Mn3Co in Pm-3m; PBEsol (remark: doubtful); V/N 10.2 Å^3/atom
Rh5Mg in R32, #155, (0001) plane strained biaxially by -1.2%; HSE12s; V/N 13.5 Å^3/atom
RhKS2 in P-3m1, #164; OFR2; V/N 19.8 Å^3/atom
Tl2MgCaBrCl5 in P1, #1; MACE-MPA-0 (machine-learned potential) (remark: doubtful: the cells may differ in a second way, such as a distortion that only some of them made, so their differences needn't come from the stated change); V/N 28.5 Å^3/atom
IrPSe in Pmn21; r2SCAN; V/N 17.1 Å^3/atom
Ga5NPAs3 in Cm; LDA; V/N 19.1 Å^3/atom
AlCu2Ni2 in I4/mmm, #139, (001) plane strained biaxially by -1%; EAM (force field); V/N 12.7 Å^3/atom
Ti3HfC2As2 in P3m1, #156; PBEsol; V/N 13.5 Å^3/atom
LiCd2InTe2Se2 in Fmm2; optB88-vdW; V/N 31.6 Å^3/atom
GaSc3O6 in Cmc2_1, #36, at 12 GPa; r2SCAN; V/N 10.4 Å^3/atom
In6Te3SeS2 in P1, #1; r²SCAN+D3(BJ); V/N 29.3 Å^3/atom
Ga4BAs5 in R3m, +0.5% uniaxial strain along [11-20]; HSE06; V/N 21.1 Å^3/atom
MoN in P6_3/mmc, #194, at 6 GPa; PET-OMat-S (machine-learned potential); V/N 9.9 Å^3/atom; vs experimental value: MoN (P63mc) at ambient pressure: volume 10.01 Å³/atom (diffraction)
HgNaRbF6 in P312, #149; WC; V/N 19.7 Å^3/atom
SrCuAs in P63/mmc; PET-OMAD-S (machine-learned potential); V/N 21.7 Å^3/atom
Mo3W2Nb4 in P-3m1, #164; PBEsol; V/N 16.3 Å^3/atom
Mg2CdZnO4 in P-4m2; MACE-MPA-0 (machine-learned potential); V/N 13.3 Å^3/atom
TiCo4Au in F-43m; MACE-MPA-0 (machine-learned potential); V/N 12.7 Å^3/atom
Sr2HgGe in Fm-3m; SOGGA11-X; V/N 30.5 Å^3/atom
GaLa3O in Pm-3m, #221; r2SCAN; V/N 25.1 Å^3/atom
AlN in F-43m, -3% uniaxial strain along [110]; r²SCAN+rVV10; V/N 10.2 Å^3/atom; vs experimental value: unstrained AlN (P63mc): volume 10.43 Å³/atom (diffraction)
Mo2WS5Te in P3m1, #156, (0001) plane strained biaxially by -0.5%; LDA; V/N 17.8 Å^3/atom
Al2AuPt2Ru in P-4m2, #115; PBEsol; V/N 17.3 Å^3/atom
CaSr3S4 in Pm-3m, #221; mBEEF; V/N 27.1 Å^3/atom
Zn6MgO7 in Imm2, #44; PBEsol; V/N 11.8 Å^3/atom
Bi2O2Te in I4/mmm, #139; HSE06; V/N 20.1 Å^3/atom
DyNaS2 in R-3m, #166, (11-20) plane strained biaxially by -1%; MACE-MPA-0 (machine-learned potential); V/N 22.8 Å^3/atom
Pb6S2TeSe3 in Amm2, #38; PBEsol; V/N 28.5 Å^3/atom
Cd4MgSe4S in P1, #1; vdW-DF3-opt2; V/N 27.7 Å^3/atom
A15 Mo; PET-OMAD-S (machine-learned potential); V/N 15.5 Å^3/atom; vs experimental value: Mo (Im-3m): volume 15.58 Å³/atom (diffraction)
PbK2S2O8 in R-3m, #166; MACE-MPA-0 (machine-learned potential); V/N 15.1 Å^3/atom; vs experimental value: volume 13.72 Å³/atom (diffraction)
Cs2InSb in Amm2; PET-MAD-S 1.6 (machine-learned potential); V/N 48.1 Å^3/atom